Computed values

Crystal; Space group; Functional; Result; experiment
Co2TiGa; No. 225; r2SCAN0; volume 12.8 Å³ per atom; volume = 12.50 Å³/atom (diffraction)
spinel sodium tungstate; -; MS2; volume 13.4 Å³ per atom; volume = 13.59 Å³/atom (298 K, diffraction)
rubidium tetrachlorocuprate; No. 64; BLYP; energy of formation -1.43 eV per atom; -
hexagonal tantalum diboride; -; BLYP; volume 9.5 Å³ per atom; volume = 8.81 Å³/atom (diffraction)
famatinite-type Cu3SbSe4; -; OFR2; "lattice constant a 5.631 Å; lattice constant c 11.188 Å"; a = 5.654, c = 11.256 Å (298 K)
body-centered cubic niobium; -; r2SCAN; lattice constant a 3.302 Å; a = 3.301 Å (cubic)
o-Ni4B3; -; r2SCAN; "lattice constant a 11.837 Å; lattice constant b 2.982 Å"; a = 11.954, b = 2.982, c = 6.568 Å (diffraction, on the paper's own axes)
EuTiO3; Pm-3m; r2SCAN+D3; "isotropic shear modulus 117 GPa; isotropic Young's modulus 294 GPa; isotropic Poisson's ratio 0.255; elastic constant C11 377 GPa; elastic constant C12 112 GPa; elastic constant C13 112 GPa"; Young's modulus = 280 GPa (from the resonant ultrasound elastic moduli of Li et al.), C11 = 307.2 GPa (cubic perovskite, single crystal, 288 K, resonant ultrasound spectroscopy), C12 = 107.1 GPa (at 288 K, by resonant ultrasound spectroscopy, on a single crystal)